Computed values

PBE predicts that Co4Pt (space group Pnma, no. 62) has a maximum atomic magnetic moment μ_max of 1.80 μB, a μ_0M_s of 1.40 T, an abs((N_↑ − N_↓)/(N_↑ + N_↓)) at EF of 62 % and an energy advantage of parallel spin alignment over the best alternative arrangement of 102 meV per magnetic atom.
r²SCAN gives K3(B12H12)I (space group R-3m) a cell volume per atom of 12.0 Å³ per atom. As measured, K3(B12H12)I (R-3m) has a volume of 12.19 Å³/atom (diffraction).